[revPBE0] H2CdO2 (space group Cm), +3% biaxial strain in the (001) plane, other dimensions held: calculated energy band gap = 4.20 eV [experiment: H2CdO2 (P-3m1): band gap = 4.45 eV (nanostructure, 40 nm, optical absorption)]
[HSE06 hybrid DFT] Ag3Ga (space group Pm-3m), +0.8% biaxial strain in the (111) plane: calculated energy band gap = 0.00 eV
[rMS-RPBEl] Bi3GaO (space group Pm-3m): calculated energy band gap = 0.00 eV
[HISS+SOC] Cu4Ni2Sn3Sb3 (space group R32): calculated energy band gap = 0.00 eV